We ran GW (G₀W₀@PBE) on WMoO6 (Pm) and found that its calculated Eg^dir is 3.684 eV.
We ran PBE0@PBE on In2PAs (P3m1) and found that its calculated Eg^dir is 1.373 eV.
When CsKPdBr4 (Pmmm) is calculated with PBE0@PBE, the calculated Eg^dir is 3.434 eV.
When WS2 (tungsten sulfide) (P63/mmc, no. 194) (+1% uniaxial strain along [11-20]) is calculated with GGA-PBE, the calculated Eg^dir is 1.795 eV. Experimentally, unstrained WS2 (P63/mmc) has a smallest direct gap of 1.97 eV (spectroscopic ellipsometry).
We ran HSE06@PBE on SrZnOTe (Cmcm) and found that its calculated Eg^dir is 2.235 eV.
We ran r2SCAN+D4 on CuPt-ordered Ga2SbAs (R3m, no. 160) (remark: doubtful: the gap is so narrow that the bands may be crossed or inverted) and found that its calculated Eg^dir is 0.258 eV. Measurements on GaAs0.5Sb0.5 (alloy, F-43m) find a band gap of 0.81 eV.
When Ca2HfZrO6 (calcium hafnium zirconium oxide) (Fm-3m, no. 225) (on the lattice of Pb2HfZrO6) is calculated with HSEsol, the calculated Eg^dir is 4.929 eV.
We ran SCAN on CsScF4 (I-4m2) and found that its calculated Eg^dir is 7.240 eV.
When rutile FeF2 (+0.5% uniaxial strain along [001]) is calculated with r2SCAN0, the calculated Eg^dir is 4.858 eV and the maximum local spin moment is 3.761 μ_B. Experiment gives unstrained FeF2 (rutile, P42/mnm) an ordered moment of 4.05 μB (powder, for Fe, neutron diffraction).
When HfZrTi2S8 (hafnium zirconium titanium sulfide) (Cmm2, no. 35) (+1% biaxial strain in the (001) plane) is calculated with GGA-PBEsol (remark: doubtful: the gap is so narrow that the bands may be crossed or inverted), the calculated Eg^dir is 0.130 eV.
We ran GW (G₀W₀@LDA) on layered hexagonal ScN and found that its calculated Eg^dir is 2.312 eV. As measured, ScN (rock-salt, Fm-3m) has a smallest direct gap of 2.1 eV.
We ran LDA on MgCdZn4S6 (magnesium cadmium zinc sulfide) (R3m, no. 160) and found that its calculated Eg^dir is 1.612 eV.
When Mg2Cd2SeTe3 (Amm2) (+2% uniaxial strain along [001]) is calculated with HSE, the calculated Eg^dir is 1.897 eV.
We ran GGA-PBE on Mg3ZnO4 (magnesium zinc oxide) (Pm-3m, no. 221) (-1% biaxial strain in the (001) plane) and found that its calculated Eg^dir is 3.251 eV.
We ran WC on rutile GeO2 (+4.5% shear strain between [100] and [001]) and found that its calculated Eg^dir is 1.542 eV. Measurements on unstrained GeO2 (rutile, P42/mnm) find a band gap of 4.68 eV (10 K, optical absorption).
When GaBP2 (P3m1, no. 156) is calculated with PBE+D3, the calculated Eg^dir is 0.974 eV.